At the GGA-PBEsol level, TiCo₂Si₂ in No. 139 shows a volume of 12 Å³ per atom.

At the GGA-PBEsol level, InN in No. 194 shows a volume of 13 Å³ per atom. Measurements on InN (P63mc) find a volume of 15.39 Å³/atom (diffraction).

According to PET-OMat-S (machine-learned potential), AlGa₄Co₅ in No. 123 (uniaxial [110] strain of +1.5%) has a volume of 12 Å³ per atom.

At the GGA-PBEsol level, SnGe3Te4 in R-3m shows a volume of 27 Å³ per atom.

According to AM05, GaNiAuTi in No. 216 has a volume of 14 Å³ per atom.

At the PET-OMAD-S+D3(BJ) (machine-learned potential) level, NbTaN₂ in No. 44 (-3% (001) biaxial strain) shows a volume of 10 Å³ per atom.

At the r²SCAN level, Sc4CdCu2Zn in R-3m (-0.75% biaxial strain in the (0001) plane) shows a volume of 18 Å³ per atom.

According to r²SCAN, HfCdO₃ in No. 140 has a volume of 13 Å³ per atom.

According to rev-vdW-DF2, HfSTe in P21/m has a volume of 27 Å³ per atom.

At the r2SCAN+rVV10 level, NbTe₂ in No. 194 shows a volume of 27 Å³ per atom. Experimentally, NbTe2 (C2/m) has a volume of 26.20 Å³/atom (diffraction).

At the HSE level, CdPb₂SeO₆ in No. 225 shows a volume of 13 Å³ per atom.

At the SevenNet-l3i5 (machine-learned potential) level, L12 Ir₃Zr shows a volume of 16 Å³ per atom. In the lab, it shows a volume of 15.29 Å³/atom (diffraction).